{"compound": "gamma'-MoC", "space_group": "P63/mmc", "system": "at 12 GPa", "experiment": "MoC (phase not stated) at ambient pressure: density = 8.48 g/cm³ (pycnometry); MoC (γ', TiP type, P63/mmc) at ambient pressure: a = 2.932, c = 10.97 Å (probably stabilised by oxygen or other impurities)", "method": "r²SCAN", "lattice constant a [Å]": 2.878, "lattice constant c [Å]": 11.25, "density [g/cm³]": 8.882, "mean distance to the nearest neighbour [Å]": 2.171, "shortest distance from C to its first shell of neighbours [Å]": 2.164, "longest distance from C to its first shell of neighbours [Å]": 2.190}
{"compound": "rhombohedral Hf2ZnAl3", "space_group": "R-3m", "method": "GGA-PBEsol", "formation energy [eV/atom]": -0.45}
{"compound": "C15 NbCr2", "system": "+2.4% uniaxial strain along [110]", "experiment": "unstrained NbCr2 (Fd-3m): volume = 14.13 Å³/atom (diffraction)", "method": "GGA-PBEsol", "volume [Å³/atom]": 13.6}
{"compound": "orthorhombic La2Al2O2Se3S", "space_group": "Pmc2_1", "method": "r2SCAN+D3(BJ)", "lowest optical phonon at the zone centre (negative if imaginary) [cm⁻¹]": 67.22, "mean electronic relative permittivity": 6.706, "long-wavelength refractive index (mean over directions)": 2.590}